r2SCAN+rVV10 predicts that tetragonal AgInTe2 (silver indium telluride) (P-4m2) has an E_form of -0.32 eV per atom. In the lab, AgInTe2 (I-42d) shows a formation enthalpy of -115 kJ/mol, or -0.298 eV per atom (at 298 K, by electromotive force measurements). DFT (r2SCAN) gives ThAu2Al2 (P4/nmm) an E_form of -0.77 eV per atom. r2SCAN+U+rVV10 gives monoclinic SnMoO2 (tin molybdenum oxide) (P2/c) an E_form of -1.52 eV per atom. r2SCAN+rVV10 gives monoclinic MgCdTe2 (magnesium cadmium telluride) (Cm) an E_form of -0.77 eV per atom. r2SCAN+rVV10 gives Ge2SiS4 (P21/c) an E_form of -0.44 eV per atom. r2SCAN+U gives monoclinic BaCoTeO5 (C2/c) an E_form of -1.84 eV per atom. r2SCAN+U gives gamma-MnO(OH) (P21/c) an E_form of -1.69 eV per atom. Measurements on it find a formation enthalpy of -577 kJ/mol (monoclinic, 298 K). DFT (r2SCAN) gives rhombohedral Zn2ScSbO6 (R3) an E_form of -2.18 eV per atom. DFT (r2SCAN) gives triclinic ZnTaO3F (P-1) an E_form of -2.71 eV per atom. DFT (r2SCAN) gives Hf5BN4 (I4/m) an E_form of -1.72 eV per atom. DFT (r2SCAN) predicts that MgHgSi2P4 (I-4) has an E_form of -0.33 eV per atom. r2SCAN+rVV10 predicts that rhombohedral CdSe (cadmium selenide) (R3m) has an E_form of -0.73 eV per atom. Experimentally, CdSe (α, P63mc) has a formation enthalpy of -142.3 kJ/mol (298.15 K, third law evaluation, transpiration vapour pressure). DFT (r2SCAN) predicts that tetragonal diiron boride (I4/mcm) has an E_form of -0.24 eV per atom. In the lab, it shows a formation enthalpy of -71.13 kJ/mol (298 K). r2SCAN+rVV10 gives Cu2CdSiTe2Se2 (Fmm2) an E_form of -0.31 eV per atom. DFT (r2SCAN) predicts that YBi12O20 (I23) has an E_form of -1.41 eV per atom. r2SCAN+rVV10 gives orthorhombic ScTe2 (scandium telluride) (Immm) an E_form of -1.15 eV per atom.